hexagonal CsMgCl3 (space group P63/mmc), -1.2% biaxial strain in the (0001) plane by SevenNet-l3i5 (machine-learned potential) -> volume 29.3 Å³/atom
BaNa₂S₂ (space group P3̄m1) by PET-OMAD-S+D3(BJ) (machine-learned potential) (remark: without LO-TO splitting) -> highest zone-center phonon frequency 228 cm-1
CrVO₄ (space group P4̄2₁m), ε_biax = +2.4% in the (100) plane by PET-OMat-S (machine-learned potential) -> volume 10.5 Å³/atom; vs lab value: unstrained CrVO4 (Cmcm): volume = 11.38 Å³/atom (diffraction)
14H-SiC by GFN1-xTB (tight binding) -> mean electron effective mass 0.64 m_e; vs lab value: SiC (phase not stated): electron mass = 0.6 m_e (mean value)
SnGeO2 (space group Cmc21), at 1.5 GPa by optB88-vdW -> hole mass (harmonic mean over directions) 1.319 m_e
CrTaTe₄ (space group P2/m), uniaxial [010] strain of -2% by DFT (LDA) -> net magnetic moment 0.42 μB/atom
MoWO6 (space group P4mm), -3.6% uniaxial strain along [110], other dimensions held by GLLB-SC (remark: doubtful: the cells may differ in a second way, such as a distortion that only some of them made, so their differences needn't come from the stated change) -> calculated band gap 1.60 eV
coloradoite (HgTe), under 2 GPa by PET-OMat-S (machine-learned potential) -> volume 35.1 Å³/atom; vs lab value: HgTe (F-43m) at ambient pressure: volume = 33.85 Å³/atom (diffraction)
ZrI5 (space group Cmcm) by PBE+D3(BJ) -> density 5.477 g/cm³, mean distance to the nearest neighbour 3.017 Å, lattice constant a 3.863 Å, lattice constant b 13.60 Å, lattice constant c 16.76 Å, mean distance from the I site to its first shell of neighbours 3.375 Å
ordered Mg₀.₈Hg₀.₂O (space group R3̄m) by DFT-PBE -> volume 10.6 Å³/atom
BaCaTi2O6 (space group P4/mmm), +3% biaxial strain in the (110) plane by DFT-PBE -> energy relative to the unstrained cell 21.53 meV/atom, mean in-plane stress, positive in tension 9.107 GPa
Pb2SnI6 (space group P-3m1) by r²SCAN+rVV10 -> formation energy -0.94 eV/atom
In2AlGaAs4 (space group Pm) by PBE0@PBE -> calculated band gap 1.69 eV
BaSrHfNbO6 (space group P4/nmm) by DFT-PBE -> density of states within about 0.4 eV of the Fermi level 0.235 states/eV per atom, energy relative to the F-43m order -3.440 meV/atom
HfZrNb₂N₄ (space group P2/m), ε_biax = -1.6% in the (001) plane by PET-OMat-S (machine-learned potential) -> volume 11.3 Å³/atom
In4Ga4P5As3 (space group Cm), +1.6% uniaxial strain along [010], other dimensions held by DFT-HSE06 -> calculated band gap 0.95 eV
NaNbO₂ (space group P6₃/mmc) by DFT-PBE -> formation energy -2.24 eV/atom
NaLi₃H₈N₄ (space group C2), under 1.5 GPa by PET-MAD-S 1.6+D3(BJ) (machine-learned potential) -> volume 8.1 Å³/atom
Mg₃HgS₂Se₂ (space group Cm) by GLLB-SC -> calculated band gap 2.57 eV
TaNbN2 (space group P-6), -2.4% biaxial strain in the (0001) plane by DFT-PBE -> strain normal to the (0001) plane 1.392 %
Sr₂NbPbO₆ (space group P4/mmm) by MACE-MPA-0 (machine-learned potential) -> bulk modulus 114 GPa
Mn₂Co₄GeSb (space group R3̄m) by DFT (LDA) -> spin polarisation near the Fermi level -16.73 %, largest spin moment on one atom 3.012 μB
cubic spinel Ge₃N₄, ε_biax = +0.75% in the (001) plane by r²SCAN0 -> calculated band gap 4.30 eV
KLaTi₂O₆ (space group P4/mmm), shear strain of +3.6% between the [100] and [001] directions by TPSS (remark: doubtful) -> hole mass (harmonic mean over directions) 1.351 m_e
ScAg₂In (space group Fm3̄m) by DFT-PBE -> volume 19.7 Å³/atom; vs lab value: volume = 18.97 Å³/atom (diffraction)
Lu₂ScTl₉ (space group P3̄m1) by PET-OMAD-S (machine-learned potential) -> formation energy -0.18 eV/atom
Cs₄Au₆S₅ (space group P31m) by DFT-HSE06 -> calculated smallest direct gap 3.238 eV
CdZn3S2Se2 (space group P3m1) by DFT-PBEsol -> calculated band gap 0.73 eV
YCo₃B₂ (space group P6/mmm), ε_biax = +3% in the (0001) plane by revPBE -> density of states within about 0.2 eV of the Fermi level 0.577 states/eV per atom
ordered W₀.₅Mo₀.₅S₂ (space group Pm), ε_biax = +1.5% in the (001) plane by GW (G0W0@PBEsol) -> calculated band gap 1.15 eV; vs lab value: unstrained W0.5Mo0.5S2 (alloy, P63/mmc): band gap = 1.4 eV (photoluminescence at ambient conditions)
Nb₂FePt₃ (space group R3̄m) by DFT-PBE (remark: not the ground state) -> net magnetic moment 0.52 μB/atom
Eu₂Mn₁₅Ga₂C₃ (space group R3̄m) by PBE+U -> lattice constant a 8.754 Å, lattice constant c 12.69 Å